Task: estimate the DFT (r2SCAN) result for Li2CdGe (R-3m).
Answer: mean atomic volume 16.8 Å³/atom

Task: estimate the DFT (r2SCAN) result for Sc2Al (I4/mmm) (no spin).
Answer: mean atomic volume 21.2 Å³/atom

Q: What does r2SCAN+rVV10 give for RbNi2As4 (rubidium nickel arsenide) (I4/mmm)?
A: The mean atomic volume is 20.9 Å³/atom.

Task: estimate the r2SCAN+rVV10 result for K2HfCd3As4 (potassium hafnium cadmium arsenide) (C222).
Answer: mean atomic volume 27.1 Å³/atom

Task: estimate the DFT (r2SCAN) result for ThMnSiC (P4/nmm).
Answer: mean atomic volume 16.5 Å³/atom

Task: estimate the DFT (r2SCAN) result for intermetallic TiMoSn (P6_3/mmc).
Answer: mean atomic volume 17.4 Å³/atom

Experiment gives S8O (Pca21) a volume of 23.66 Å³/atom (diffraction).
Task: estimate the r2SCAN+D4 result for octasulfur monoxide (Cm).
Answer: mean atomic volume 25.4 Å³/atom

As measured, KAgSe (P4/nmm) has a volume of 25.84 Å³/atom (diffraction).
Task: estimate the r2SCAN+rVV10 result for KAgSe (potassium silver selenide) (Pnma).
Answer: mean atomic volume 24.3 Å³/atom

Q: What does r2SCAN+rVV10 give for CaEuSi2P4 (I-4)?
A: The mean atomic volume is 21.5 Å³/atom.

Task: estimate the r2SCAN+rVV10 result for SrBiO2Cl (I4mm).
Answer: mean atomic volume 19.6 Å³/atom

Task: estimate the DFT (PBE) result for intermetallic Li8Ga3 (R-3m).
Answer: mean atomic volume 15.9 Å³/atom

Q: What does DFT (PBE) give for Lu3O4Br (P4/mmm)?
A: The mean atomic volume is 16.8 Å³/atom.

Q: What does DFT (r2SCAN) give for MnAl6 (Cmcm)?
A: The mean atomic volume is 15.2 Å³/atom.

Task: estimate the DFT (PBE) result for AgGaSeS (Pna2_1).
Answer: mean atomic volume 23.9 Å³/atom

Q: What does DFT (r2SCAN) give for KCu4S4 (potassium copper sulfide) (Imm2)?
A: The mean atomic volume is 18.3 Å³/atom.

Task: estimate the r2SCAN+rVV10 result for TiSCl (Pmmn).
Answer: mean atomic volume 19.9 Å³/atom

Task: estimate the DFT (PBE) result for NbVB8 (niobium vanadium boride) (Pmmm).
Answer: mean atomic volume 8.5 Å³/atom

Task: estimate the DFT (r2SCAN) result for Li2Eu2Be3F12 (lithium europium beryllium fluoride) (P2_13).
Answer: mean atomic volume 11.3 Å³/atom

Task: estimate the DFT (PBE) result for intermetallic ZrNi5 (P6/mmm).
Answer: mean atomic volume 12.9 Å³/atom

Experimentally, Zr3O5(SO4) (P-3) has a volume of 13.59 Å³/atom (diffraction).
Task: estimate the DFT (r2SCAN) result for Zr3O5(SO4) (P-3).
Answer: mean atomic volume 13.9 Å³/atom

Measurements on Rb4GeO4 (P21/c) find a volume of 20.65 Å³/atom (diffraction).
Task: estimate the DFT (r2SCAN) result for Rb4GeO4 (P2_1/c).
Answer: mean atomic volume 20.8 Å³/atom

Task: estimate the r2SCAN+U+rVV10 result for VSBr3 (P2/c).
Answer: mean atomic volume 26.6 Å³/atom

Q: What does DFT (PBE) give for CrV2O3 (chromium vanadium oxide) (P4/mmm) (spin-unpolarized)?
A: The mean atomic volume is 9.8 Å³/atom.

Q: What does DFT (r2SCAN) give for Re2RuB2 (rhenium ruthenium boride) (P6_3/mmc) (spin-unpolarized)?
A: The mean atomic volume is 11.2 Å³/atom.